Calculated properties

formula; symmetry; case; method; remark; result; measured
Li3As (lithium arsenide); Fm-3m; -; GW (G0W0 from PBEsol); -; theoretical electronic band gap 1.86 eV; -
RbGaH4; I-4m2; +1.5% [001]/[110] shear strain; HSE06@PBE; -; theoretical lowest direct band-gap energy E_dir 4.925 eV; -
α-quartz beryllium fluoride; -; +1.5% (0001) biaxial strain; MACE-MPA-0+D3(BJ) (machine-learned potential); -; volume per atom 12.0 Å3/atom; unstrained BeF2 (P3121): volume = 11.21 Å³/atom (100 K, diffraction)
chalcopyrite silver thiogallate; -; -; PBE; -; "a-axis lattice constant 5.784 Å; c 10.68 Å; density ρ 4.492 g cm⁻³; mean nearest-neighbor separation 2.390 Å; minimum first-shell coordination distance d_min of Ga 2.332 Å; maximum first-shell bond length around gallium 2.332 Å"; a = 5.755, c = 10.28 Å (chalcopyrite, 298 K), density = 4.72 g/cm³ (chalcopyrite, X-ray)
CuZnCr4O8; I-4m2; -; LDA; -; total magnetic moment per atom 0.00 Bohr magnetons per atom; -
In2PAs; P-4m2; +2.25% uniaxial strain along [001], other dimensions held; PET-OMat-S (machine-learned potential); -; softest optical mode frequency at q = 0 (negative if unstable) 61.52 cm-1; -
Mn6ZnPbC2; P4/mmm; in the unit cell of Mn6ZnGaC2; PBEsol; -; "near-Fermi-level density of states (DOS, window half-width ≈ 0.2 eV) 0.754 states/eV per atom; spin polarisation in the vicinity of the Fermi level -33.66 %; maximum atom-resolved spin moment 1.445 Bohr magnetons"; -
La2Co3; Cmce; +1.6% uniaxial strain along [001]; PET-OMat-S (machine-learned potential); -; volume per atom 19.1 Å3/atom; unstrained La2Co3 (Cmce): volume = 19.59 Å³/atom (diffraction)
CaSn2ZnO4; P4mm; 2 GPa; r2SCAN+rVV10; -; theoretical electronic band gap 1.58 eV; -
Ni3Sn2Bi2; C2/m; -1.5% (001) biaxial strain; PET-OMat-S (machine-learned potential); -; volume per atom 19.5 Å3/atom; -
AlInMnNi; P4/mmm; +2% biaxial strain in the (001) plane; PBE; -; "a-axis lattice constant 2.984 Å; c 13.32 Å; density ρ 7.148 g cm⁻³; mean nearest-neighbor separation 2.632 Å; minimum first-shell coordination distance d_min of Mn 2.639 Å; maximum first-shell bond length around manganese 2.991 Å"; -
W4S3Te5; Pm; +1% uniaxial strain along [010]; rev-vdW-DF2; -; "near-Fermi-level density of states (DOS, window half-width ≈ 0.4 eV) 0.285 states/eV per atom; ΔE vs. the undeformed cell 1.049 meV per atom; uniaxial stress σ (positive in tension) 1.360 GPa"; -
SiTeI2; C2/m; -; LDA; doubtful: it includes the strain energy of another functional's geometry; E_form -0.16 eV atom⁻¹; -
Pb2CO3Br2; P4/mbm; 5 GPa; r2SCAN; -; volume per atom 18.3 Å3/atom; Pb2CO3Br2 (P4/mbm) at ambient pressure: volume = 19.67 Å³/atom (diffraction)
Cd3S2Se; P-3m1; -; PBEsol; -; volume per atom 20.5 Å3/atom; -
Cd3SeTe2; P3m1; -; PBEsol; -; volume per atom 32.1 Å3/atom; -
orthorhombic magnesium silicon nitride; -; -2% (100) biaxial strain; PBEsol; -; volume per atom 10.4 Å3/atom; -
Ga2PAs; P-4m2; +1% biaxial strain in the (100) plane; GW (G0W0 from PBE); -; theoretical electronic band gap 1.65 eV; unstrained Ga2PAs (alloy, F-43m): band gap = 2.0 eV (300 K)
Li2PbNAs; P4/mmm; -; PBE; without LO-TO splitting; highest Γ-point phonon frequency 512 cm-1; -
ReMoO6; -; sheet, on the lattice of WMoO6; PBE; -; near-Fermi-level density of states (DOS, window half-width ≈ 0.2 eV) 0.196 states/eV per atom; -
SnSi11; Cm; -; HSE06@PBE; -; theoretical lowest direct band-gap energy E_dir 0.858 eV; -
Be3Mn; Pm-3m; -; LDA; -; "near-Fermi-level density of states (DOS, window half-width ≈ 0.2 eV) 0.549 states/eV per atom; mean magnitude of the group velocity on the Fermi surface 2.703 10⁵ m/s; spin polarisation in the vicinity of the Fermi level 61.46 %; maximum atom-resolved spin moment 0.750 Bohr magnetons"; -
RuNi7Si4; P-3m1; -; PBE; -; volume per atom 11.3 Å3/atom; -
IrCuAl6; P-6m2; 2.5 GPa; revTPSS; -; near-Fermi-level density of states (DOS, window half-width ≈ 0.2 eV) 0.314 states/eV per atom; -